At the HSE06 level, ZnBeTe2 (I-42d) shows a computed least direct gap of 2.84 eV, a density of 5.38 g/cm³ and an energy above competing phases of 11 meV/atom.
At the rev-vdW-DF2 level, tetragonal Li2(BH4)Cl (I4_1/a) shows a density of 1.40 g/cm³ and an energy above competing phases of 25 meV/atom.
According to r2SCAN, Reuss's bound at 300 K, LBO (lithium triborate) has a Reuss bulk modulus at 300 K by r2SCAN of 81.1 GPa.
At the PBEsol with the coupling to phonons level, cubic TaNb3 (Fm-3m) shows a Sommerfeld coefficient γ of 28.13 mJ/(mol K²).
According to HSE06, trigonal LiCu5I6 (P3m1) has a computed band gap of 3.1 eV.
According to the learned potential PET-MAD, at its own relaxed structure and not DFT's, cubic molybdenum dihydride (MoH2) (Fm-3m) has a volume in a learned potential, at its own relaxed structure of 7.06 Å³ per atom, a formation energy in a learned potential, at its own relaxed structures of 0.094 eV per atom and an energy above rivals in a learned potential, at its own relaxed structures of 94 meV per atom.
According to r2SCAN, orthorhombic LiBi(CO3)2 (Pmn2_1) has an electronic permittivity by r2SCAN of 3.58.
At the r2SCAN+rVV10 level, tetragonal K2PtAt6 (I4/mmm) shows a net magnetic moment of 0.0 μB per atom.
According to PBEsol, for the best-conducting or the mean polarisation, rhombohedral Nb2In7C (R-3m) (wavelength: 633, thickness: 10) has an energy of the lowest plasmon for the best-conducting or the mean polarisation of 12.61 eV.
At the r2SCAN with spin-orbit coupling level, tetragonal Sr4SiAs4 (I-42m) shows a split-off energy of the valence edge in r2SCAN of 0.266 eV, a spin splitting at the valence edge in r2SCAN of 0.000 meV, a Rashba coefficient of the valence edge in r2SCAN of 0.03 eV Å, a spin splitting at the conduction edge in r2SCAN of 1 meV and a Rashba coefficient of the conduction edge in r2SCAN of 0.08 eV Å.
According to HSE06, orthorhombic NaMgSeCl (Pmc2_1) has a computed band gap of 3.7 eV.
According to PBEsol, orthorhombic Ba2PtIrN2 (Pmmm) has a phonon-limited resistivity at 300 K along the best direction, with spin-orbit coupling of 3.93 μΩ cm, a ratio of the highest to the lowest resistivity by direction, with spin-orbit coupling of 20.86, a phonon-limited resistivity at 77 K by Ziman's formula, with spin-orbit coupling of 0.90 μΩ cm, a rise of the phonon-limited resistivity with temperature at 300 K, with spin-orbit coupling of 0.436 % per K, a Drude lifetime of the electrons at 300 K, with spin-orbit coupling of 42.6 fs and a plasma energy in PBEsol, with spin-orbit coupling of 4.40 eV.
According to r2SCAN+rVV10, tetragonal Zr2NbIn (P4/mmm) has a net magnetic moment of 0.0 μB per atom.
At the r2SCAN level, hexagonal KBeSb (P6_3/mmc) shows a net magnetic moment of 0.0 μB per atom.
At the HSE06 level, cubic Ca3BiCl3 (Pm-3m) shows a computed least direct gap of 2.64 eV.
According to anisotropic Eliashberg theory in PBEsol, cubic LiIrGa2 (Fm-3m) has a superconducting temperature by anisotropic Eliashberg theory of 3.9 K. As measured, it has a superconducting temperature of 2.94 K (by heat capacity, on a polycrystal).
According to rev-vdW-DF2, monoclinic TlIBrF (P2_1/m) has a formation energy of -0.9 eV per atom.
At the HSE06 level, Ba3Cu2(CN2)N2 (P-4m2) shows a computed least direct gap of 1.14 eV.
At the vdW-DF3-opt2 level, Cs2AgBr4 (I4/mmm) shows a net magnetic moment of 0.0 μB per atom.
According to r2SCAN, tetragonal Ca6SnN2Se (P4/mmm) has a computed band gap of 0.5 eV.
According to Boltzmann equation in r2SCAN, tetragonal thorium nitride chloride (ThNCl) (P4/nmm) has a mean lattice thermal conductivity in r2SCAN at 300 K of 7.95 W/(m K).
According to r2SCAN, tetragonal strontium digallide (SrGa2) (I4_1/amd) has a net magnetic moment of 0.0 μB per atom.
According to r2SCAN, orthorhombic ScMoC2 (Pmmn) (wavelength: 633, thickness: 10) has a yellowness b* of -1, a chroma C* of 2, a share of sunlight that a flat surface absorbs of 54 %, a transmittance of daylight through a film 10 nm thick of 30 %, a width of the hyperbolic range of photon energy of 0.00 eV and a contrast of the reflectance between polarisations at 633 nm of 5 points.
According to r2SCAN+rVV10, AcP (Fm-3m) has a volume of 31 Å³ per atom.
According to HSE06, monoclinic SbS3F5 (C2) has a computed least direct gap of 1.45 eV.
At the r2SCAN+rVV10 level, tetragonal CsAgTe (P4/nmm) shows a volume of 35 Å³ per atom.
According to HSE06, monoclinic Ag2In2SiSe6 (Cc) has a computed least direct gap of 1.42 eV. Experiment gives it a band gap of 1.76 eV (100 K, optical absorption edge).
According to r2SCAN, trigonal CaThAl4C4 (P-3m1) has a net magnetic moment of 0.0 μB per atom.
At the r2SCAN level, ErGa (Cmcm) (remark: 4f moments left out) shows a largest atomic moment of 0.08 μB, a magnetisation of 0.06 T, a size of the spin polarisation at Fermi level of 36 % and a lead of parallel spins over the best other order of 6 meV per magnetic atom. When it is measured, the ordered moment is 8.7 μB (for Er, 3 K, high-resolution neutron powder diffraction).
According to r2SCAN, tetragonal BaCd2In2 (I4/mmm) has a width of the hyperbolic range of photon energy of 0.00 eV, a chroma C* of 4, a lightness L* of 79, a redness a* of 4, a yellowness b* of -2 and a least plasma energy over polarisations of 4.60 eV.
According to r2SCAN+rVV10, from the optical spectrum, monoclinic AcTe3S (P2_1/m) has a plasma energy of the free electrons of 5.73 eV.
At the PBEsol with the coupling to phonons level, hexagonal LaBe (P6_3/mmc) shows a Sommerfeld coefficient γ of 2.98 mJ/(mol K²).